DFT results

| Compound | Symmetry | System | Method | Remark | Result | expt. |
|---|---|---|---|---|---|---|
| rhombohedral Rb2LaIBr4 | R-3m | - | HSEsol | - | volume 39.1 Å³ per atom | - |
| tetragonal Eu3Hg2 | P4/mbm | - | DFT-r2SCAN | - | formation energy -0.49 eV per atom | - |
| monoclinic CoFeO(PO4) | C2/c | - | a study of an altermagnet's splitting in HSE06 (with r2SCAN's k-mesh correction) | from a coarse k-mesh | mean altermagnetic splitting in HSE06 0.097 eV | - |
| CaRh4P2 | Cmmm | - | DFT-HSE06 | - | theoretical band gap 0.00 eV | - |
| tetragonal LaZnAs2 | P4/nmm | - | DFT-r2SCAN | - | formation energy -0.91 eV per atom | - |
| B2O3 | I213 | no spin | DFT-PBE | - | volume 16.5 Å³ per atom | B2O3 (P3121): volume 9.05 Å³/atom (diffraction) |
| monoclinic aluminum trifluoride | C2/c | - | DFT-HSE06 | - | magnetic moment 0.00 μB per atom | - |
| cubic cobalt phosphoselenide | P213 | - | r2SCAN+rVV10 | - | volume 14.4 Å³ per atom | - |